Calculated properties

Within DFT (PBE), tetragonal MgAgGe (P4/nmm, #129) is found to have a theoretical band gap of 0.00 eV.
Within hybrid DFT (HSE06), tetragonal scandium tantalate (ScTaO4) (I-4m2, #119) is found to have a theoretical band gap of 4.26 eV.
Within hybrid DFT (HSE06), monoclinic TlHgO2Cl (C2/m, #12) is found to have a theoretical band gap of 1.83 eV.
Within r²SCAN+rVV10, AgCrTe2 (R3m) is found to have a theoretical band gap of 0.20 eV.
Within r²SCAN+rVV10, Sn2P2S6 (Pc) is found to have a theoretical band gap of 2.13 eV.
monoclinic PbCdOCl2 (P2_1/m, #11) was studied in hybrid DFT (HSE06), where its theoretical band gap equals 3.94 eV.
tetragonal PbPdF4 (I4/mcm, #140) was studied in r²SCAN+rVV10, where its theoretical band gap equals 1.37 eV.
Within DFT (r2SCAN), tetragonal Ti2NiSb6 (I4/m, #87) is found to have a theoretical band gap of 0.00 eV.
rhombohedral molybdenum trichloride (MoCl3) (R32, #155) was studied in r²SCAN+U+rVV10, where its theoretical band gap equals 3.37 eV.
Cu3VSe4 (P-43m) was studied in DFT (PBE), where its theoretical band gap equals 0.82 eV.
Within DFT (r2SCAN), cubic Ba2ZrSnO6 (Fm-3m, #225) is found to have a theoretical band gap of 4.79 eV. As measured, BaZr0.5Sn0.5O3 (alloy, Pm-3m) has a band gap of 4.2 eV (UV-vis diffuse reflectance at room temperature).
Within DFT (r2SCAN), orthorhombic rubidium ruthenate (Rb2RuO4) (Pnma, #62) is found to have a theoretical band gap of 1.37 eV.